* NbW6Al [P4/mmm, #123]: MACE-MPA-0 (machine-learned potential) stiffness matrix element C44 95.78 GPa, Poisson's ratio ν_H in the Hill approximation 0.349, longitudinal sound velocity v_l (polycrystalline) 5.241 km/s, transverse sound velocity v_t of the polycrystalline aggregate 2.523 km/s, Debye characteristic temperature from elastic data 334.4 K
* SeBr3 [Cm, #8], at 1 GPa: rev-vdW-DF2 calculated VBM–CBM gap 1.25 eV
* Pb2CdSn2S5 [R-3m], +1% biaxial strain in the (0001) plane, other dimensions held: PET-OMat-S (machine-learned potential) strain energy 1.847 meV atom⁻¹, average in-plane stress (tensile positive) 1.164 GPa
* U2Ir2In [P4/mbm, #127]: DFT (PBEsol) volume per atom 20.0 Å³ per atom
* Ge4Se3Te [Pm, #6]: hybrid DFT (HSE06) calculated VBM–CBM gap 1.04 eV
* CaMgOS [P63mc, #186]: DFT (r2SCAN) ΔE_f -2.48 eV/atom
* CuMo8 [I4/mmm, #139], +1.5% uniaxial strain along [110], other dimensions held: hybrid DFT (HSE06) calculated VBM–CBM gap 0.00 eV
* alpha-cristobalite germania [P41212, #92]: B3PW91 calculated VBM–CBM gap 5.57 eV [experiment: GeO2 (rutile, P42/mnm): band gap 4.68 eV (10 K, optical absorption)]
* Ti2Mo2SSe7 [P3m1, #156]: rev-vdW-DF2 ΔE_f -0.87 eV/atom
* Nb5MnAu4 [P4/mmm, #123]: DFT (PBEsol) ΔE_f -0.12 eV/atom
* Cs2TlCl5 [I4mm, #107]: DFT (r2SCAN) volume per atom 37.1 Å³ per atom [experiment: Cs2TlCl5 (Pnma): volume 32.49 Å³/atom (diffraction)]
* NiAs-type palladium monotelluride, +1.12% shear strain between [0001] and [1-100]: mBEEF electronic density of states near the Fermi level (within about 0.2 eV) 0.500 states/eV per atom, average band velocity magnitude at E_F 6.062 10⁵ m/s